With DFT (PBEsol), we obtain for InGa4AlP6 in Pmm2 (+3% uniaxial strain along [001]) an electron effective mass m* of 0.36 m0.
Calculations on PtSnHfS6 in P-31c with optB86b-vdW (remark: doubtful: it includes the strain energy of another functional's geometry) yield an E_f of -0.9 eV atom⁻¹.
With SevenNet-0 (machine-learned potential), we obtain for ReMoS2Te2 in Imm2 (biaxial ε_∥ = -0.8%, (001) plane) an E_strain of 0.417 meV/atom and an avg. in-plane stress (+ = tension) of -0.352 GPa.
With SevenNet-0 (machine-learned potential), we obtain for Cu2NI in P-6m2 a frequency of the lowest Γ-point optical mode (negative values denote imaginary frequencies) of -208.5 cm⁻¹.
Calculations on CaGe2O5 in P-1 with GLLB-SC yield a calculated energy band gap of 5.2 eV.
Calculations on Au2ZrSc3 in P4/mmm with r2SCAN meta-GGA yield an E_f of -0.6 eV atom⁻¹.
With r2SCAN meta-GGA, we obtain for Al3Co2Fe2Si in P4/mmm (uniaxial [001] strain of +1%) a density of states within about 0.2 eV of the Fermi energy of 0.615 states/eV per atom, an electron spin polarization in an energy window around E_F of -44.15 % and a largest atomic spin magnetic moment of 0.473 Bohr magnetons.
Calculations on AlGaAsSb in P2/m with DFT (PBEsol) yield an E_f of 0.0 eV atom⁻¹.
Calculations on Pb2GeI6 in R-3m with r2SCAN+rVV10 yield a calculated minimum vertical band gap of 2.029 eV.
Calculations on C24H16S2 in P21/c (under 2 GPa pressure) with SCC-DFTB+LJ (tight binding) (remark: doubtful) yield a harmonic average of the effective mass of holes over crystal directions of 5.595 m0.
With DFT-LDA, we obtain for B19 VPt in Pmma a density of states within about 0.2 eV of the Fermi energy of 0.993 states/eV per atom and a ⟨v_F⟩ of 3.120 10⁵ m/s.
When SrCu2GeS4 (P32) is measured, the volume is 20.81 Å³/atom (diffraction). With PBEsol+D3(BJ), we obtain for SrCu2GeS4 in I-42m a volume of 19 Å³/atom.
Calculations on Ag2CaBr4 in C2/m with LAK yield a calculated minimum vertical band gap of 2.820 eV.
Calculations on Al2In5N3Sb4 in R3m with DFT (PBEsol) yield a calculated energy band gap of 0.0 eV.
With SevenNet-0 (machine-learned potential), we obtain for NbTaMn2O8 in P2 an isotropic shear modulus μ (Hill approximation) of 53.99 GPa, an E_Hill of 144.3 GPa, a VRH Poisson's ratio of 0.337, an isotropic aggregate V_P of 5.939 km/s, a transverse sound velocity v_t of the polycrystalline aggregate of 2.946 km/s and a Debye temperature from elastic constants of 437.6 K.
With rev-vdW-DF2, we obtain for Al5B2N5P2 in R3m a calculated energy band gap of 0.0 eV.
With AM05, we obtain for CoSe in P42/mmc a density of states within about 0.2 eV of the Fermi energy of 1.089 states/eV per atom and a ⟨v_F⟩ of 2.437 10⁵ m/s.
With DFT (PBEsol), we obtain for Co4Mn3Ge in P4/mmm a net magnetization of 1.6 μB/atom.
With AM05, we obtain for BiGaAu6 in Pmm2 a density of states within about 0.2 eV of the Fermi energy of 0.303 states/eV per atom.
Calculations on Sn4Ag2Cu in C2/m with optB88-vdW yield a density of states within about 0.2 eV of the Fermi energy of 0.357 states/eV per atom.
With PET-MAD-S 1.6 (machine-learned potential), we obtain for Na2ScPSe2S2 in P2/m a frequency of the lowest Γ-point optical mode (negative values denote imaginary frequencies) of -249.1 cm⁻¹.
With HSE06 hybrid DFT, we obtain for Ge7C in Pmm2 (remark: doubtful: it includes the strain energy of another functional's geometry) an E_f of 0.3 eV atom⁻¹.
Calculations on W4CrNbCN5 in Pm with MACE-MPA-0 (machine-learned potential) yield an E_f of -0.4 eV atom⁻¹.
Calculations on AgPd4La in F-43m with OFR2 yield a volume of 18 Å³/atom.